{"formula": "4H-ZnS", "sg": "P63mc, hexagonal", "case": "(0001) biaxial strain, ε∥ = +1.6%, ε⊥ = 0", "xc": "HSE06@PBE", "computed band gap [eV]": 3.00, "experimental value": "unstrained ZnS (4H, P63mc): band gap 3.85 eV"}
{"formula": "tantalum niobium oxide TaNbO5", "sg": "P21/m, monoclinic", "case": "-1.2% uniaxial deformation along [010]", "xc": "PBE", "computed band gap [eV]": 2.08}
{"formula": "YSc2InN4", "sg": "I4/mmm", "xc": "revPBE", "computed band gap [eV]": 0.71}
{"formula": "HfZrO4", "sg": "Pc", "xc": "revPBE", "computed band gap [eV]": 4.01}
{"formula": "GeSi2O6", "sg": "C2", "case": "-1.5% biaxial strain in the (001) plane", "xc": "HSE06@PBE", "computed band gap [eV]": 6.73}
{"formula": "ilmenite-type LiAsO3", "sg": "R-3, rhombohedral", "case": "under biaxial strain of -1.6% in the (0001) plane", "xc": "GW (G0W0@PBE)", "computed band gap [eV]": 6.55}
{"formula": "ordered Cd0.5Zn0.5S0.5Se0.5", "sg": "P3m1, trigonal", "case": "under biaxial strain of -2.25% in the (0001) plane", "xc": "PBE0", "computed band gap [eV]": 2.40, "experimental value": "Cd0.5Zn0.5S0.5Se0.5 (wurtzite, P63mc): band gap 2.43 eV (film, 300 K, optical transmission)"}
{"formula": "strontium lead titanium oxide SrPbTi2O6", "sg": "P4/mmm, tetragonal", "case": "under biaxial strain of -2.4% in the (001) plane", "xc": "HSE06", "computed band gap [eV]": 3.03, "experimental value": "Pb0.5Sr0.5TiO3 (alloy): optical gap 3.55 eV (film)"}
{"formula": "baddeleyite-type TiO2", "sg": "P21/c, monoclinic", "xc": "r2SCAN", "computed band gap [eV]": 2.70, "experimental value": "TiO2 (phase not stated): band gap 3.0 eV (bulk)"}
{"formula": "tungsten vanadium rhenium sulfide WV2ReS8", "sg": "Pmm2, orthorhombic", "xc": "rev-vdW-DF2", "computed band gap [eV]": 0.00}
{"formula": "lithium hafnium oxide Li2HfO3", "sg": "C2/m, monoclinic", "xc": "LDA", "computed band gap [eV]": 4.49}
{"formula": "InAl2P3", "sg": "P3m1", "xc": "PBEsol", "computed band gap [eV]": 1.17}
{"formula": "molybdenum tin sulfide Mo3SnS8", "sg": "P-6m2, hexagonal", "xc": "r2SCAN", "computed band gap [eV]": 0.18}
{"formula": "bismuth zinc nitride Bi3ZnN", "sg": "Pm-3m, cubic", "xc": "HSEsol", "computed band gap [eV]": 0.00}
{"formula": "rhenium molybdenum oxide ReMoO6", "sg": "Pmm2, orthorhombic", "xc": "WC", "computed band gap [eV]": 0.00}
{"formula": "Lu2Zn17", "sg": "R-3m", "xc": "MS2", "computed band gap [eV]": 0.00}
{"formula": "Sn9Si7", "sg": "Cm", "case": "+3.6% biaxial strain in the (001) plane, other dimensions held", "xc": "B3LYP", "computed band gap [eV]": 0.55}
{"formula": "ordered Na0.5Li0.5Cl0.5Br0.5", "sg": "R3m, rhombohedral", "case": "at a pressure of 0.5 GPa", "xc": "HSE06@PBE", "computed band gap [eV]": 5.65}
{"formula": "ordered In0.75Al0.25P0.75As0.25", "sg": "R3m, rhombohedral", "xc": "PBEsol", "computed band gap [eV]": 0.66}
{"formula": "PdPt3GeSi", "sg": "Pmma, orthorhombic", "xc": "r2SCAN", "computed band gap [eV]": 0.00}
{"formula": "CsCdBr3", "sg": "P63/mmc", "case": "+1% uniaxial strain along [0001], other dimensions held", "xc": "PBE0", "computed band gap [eV]": 4.66, "experimental value": "unstrained CsCdBr3 (P63/mmc): optical gap 4.1 eV (experimental value quoted from earlier work)"}
{"formula": "Li4AuInSn2", "sg": "R-3m", "xc": "PBEsol", "computed band gap [eV]": 0.00}
{"formula": "HfGeO4", "sg": "I-4m2, tetragonal", "xc": "HSE06@PBE", "computed band gap [eV]": 4.94}
{"formula": "α-LiAlO2", "sg": "R-3m", "case": "+2% biaxial strain in the (0001) plane", "xc": "HSE06@PBE", "computed band gap [eV]": 7.42}